{"formula": "Hf3Mg2", "sg": "No. 166", "xc": "vdW-DF-C09", "formation enthalpy [eV/atom]": 0.22}
{"formula": "SnTi2Se6", "sg": "No. 12", "xc": "r²SCAN+rVV10", "formation enthalpy [eV/atom]": -0.98}
{"formula": "Sr2IrGa", "sg": "No. 160", "xc": "HSE06", "formation enthalpy [eV/atom]": -0.46}
{"formula": "In2Al2SSe3", "sg": "Cm", "xc": "r²SCAN+D3(BJ)", "formation enthalpy [eV/atom]": -0.80}
{"formula": "Sr2Au", "sg": "Pnnm", "xc": "AM05", "remark": "doubtful: it includes the strain energy of another functional's geometry", "formation enthalpy [eV/atom]": -0.49}
{"formula": "MoIrSi", "sg": "No. 74", "xc": "HSE06", "formation enthalpy [eV/atom]": -0.36}
{"formula": "AgGa4AlS8", "sg": "No. 111", "xc": "PBEsol", "formation enthalpy [eV/atom]": -0.71}
{"formula": "Pd5Mg", "sg": "P-62m", "xc": "PET-MAD-S 1.6 (machine-learned potential)", "formation enthalpy [eV/atom]": -0.33}
{"formula": "ZrTi3C2S2", "sg": "No. 156", "xc": "SevenNet-0 (machine-learned potential)", "formation enthalpy [eV/atom]": -1.30}
{"formula": "GST-124 (GeSb2Te4)", "sg": "No. 160", "xc": "rVV10", "formation enthalpy [eV/atom]": -0.10, "measured": "GeSb2Te4 (layered tetradymite-like, R-3m): formation enthalpy = -79.14 kJ/mol (298 K, silver-saturated, extrapolated from 455-505 K, EMF of galvanic cells)"}
{"formula": "HfTi3P4", "sg": "No. 221", "xc": "HSE06", "formation enthalpy [eV/atom]": -1.20}
{"formula": "Sc2SeTe", "sg": "No. 160", "xc": "HSE06", "formation enthalpy [eV/atom]": -1.45}
{"formula": "Ag2CdSiO4", "sg": "No. 121", "xc": "N12", "formation enthalpy [eV/atom]": -1.31}
{"formula": "Cd3HgS2Te2", "sg": "No. 156", "xc": "HSE06", "formation enthalpy [eV/atom]": -0.55}
{"formula": "Ga2Si2O7", "sg": "No. 12", "xc": "r²SCAN+D3(BJ)", "formation enthalpy [eV/atom]": -2.57}
{"formula": "Ga3BN3P", "sg": "P3m1", "xc": "SCAN", "remark": "doubtful: it includes the strain energy of another functional's geometry", "formation enthalpy [eV/atom]": -0.57}
{"formula": "Ag5InO4", "sg": "No. 10", "xc": "SevenNet-l3i5 (machine-learned potential)", "remark": "doubtful: it relaxed to a cell whose proportions differ from the given one's by over 8%", "formation enthalpy [eV/atom]": -0.40}
{"formula": "Zr2Al3", "sg": "No. 43", "xc": "HSE06", "formation enthalpy [eV/atom]": -0.60, "measured": "formation enthalpy = -298 kJ/mol (orthorhombic Al3Zr2 type (oF40), 298 K, solution calorimetry in liquid Al)"}
{"formula": "Pt2SiGe3", "sg": "No. 6", "xc": "r2SCAN", "formation enthalpy [eV/atom]": -0.35}
{"formula": "TiSiC2", "sg": "R3m", "xc": "HSE06", "formation enthalpy [eV/atom]": -0.22}
{"formula": "CsAsH2", "sg": "No. 8", "xc": "RPA@r²SCAN", "remark": "doubtful: it includes the strain energy of another functional's geometry", "formation enthalpy [eV/atom]": -0.28}
{"formula": "CsRbKP", "sg": "No. 216", "xc": "PBEsol", "formation enthalpy [eV/atom]": -0.16}
{"formula": "H2Ba2SOI2", "sg": "No. 8", "xc": "rVV10", "formation enthalpy [eV/atom]": -1.76}
{"formula": "rubidium magnesium hydride (RbMgH3)", "sg": "No. 166", "xc": "r2SCAN", "formation enthalpy [eV/atom]": -0.33}
{"formula": "LaCo2Ag", "sg": "No. 123", "xc": "LDA", "formation enthalpy [eV/atom]": 0.26}
{"formula": "TaTiC2", "sg": "No. 59", "xc": "LDA", "formation enthalpy [eV/atom]": -0.86}
{"formula": "LiAlSn2O6", "sg": "R3", "xc": "RPA@r²SCAN", "formation enthalpy [eV/atom]": -2.34}
{"formula": "CrAlS3", "sg": "Cmc21", "xc": "LDA", "remark": "doubtful: it includes the strain energy of another functional's geometry", "formation enthalpy [eV/atom]": -1.06}
{"formula": "CdHgZn6Te8", "sg": "No. 156", "xc": "LDA", "remark": "doubtful: it includes the strain energy of another functional's geometry", "formation enthalpy [eV/atom]": -0.22}
{"formula": "CaAg3Si", "sg": "No. 107", "xc": "PBEsol", "formation enthalpy [eV/atom]": -0.20}
{"formula": "MoPt2Se4Te2", "sg": "No. 164", "xc": "rVV10", "formation enthalpy [eV/atom]": -0.28}
{"formula": "NbRuSi", "sg": "No. 129", "xc": "TPSS", "formation enthalpy [eV/atom]": -0.57}